Compound, Symmetry, Theory, Cell volume per atom [Å3/atom], lab value
Mg2ZnO3, P-3m1, HSE06 hybrid DFT, 9.4, -
Y6CdTl5, "Cmmm, orthorhombic", r2SCAN meta-GGA, 26.8, -
MgNiGe2O6, "R3, rhombohedral", HSE06 hybrid DFT, 9.6, -
Sc4GaS3, I4/mmm, r2SCAN meta-GGA, 18.5, -
MgZr2O5, Cmcm, HSE06 hybrid DFT, 13.4, -
Mg2In7, "P-31m, trigonal", r2SCAN meta-GGA, 24.9, -
Hf4ZrC4, "C2/m, monoclinic", r2SCAN meta-GGA, 14.1, -
Er4UC4, "C2/m, monoclinic", r2SCAN meta-GGA, 17.5, -
cubic pyrochlore cadmium niobate, -, HSEsol, 12.4, volume 12.67 Å³/atom (diffraction)
La8Ir4Pd, C2/m, r2SCAN meta-GGA, 31.5, -
manganese aluminium boride MAB phase, "Cmmm, orthorhombic", GGA-PBEsol, 8.9, volume 9.35 Å³/atom (diffraction)
YPt7Al2, "I4/mmm, tetragonal", r2SCAN+rVV10, 16.4, -
Na2ZrN2, P-3m1, rev-vdW-DF2, 17.1, -
BaCo2Si2, "I4/mmm, tetragonal", r2SCAN meta-GGA, 18.8, -
GaTe (gallium monotelluride), "R3m, rhombohedral", HSE06+D3, 28.7, GaTe (C2/m): volume 29.94 Å³/atom (diffraction)
Mg2ZnS3, "Cmc2_1, orthorhombic", r2SCAN+rVV10, 21.4, -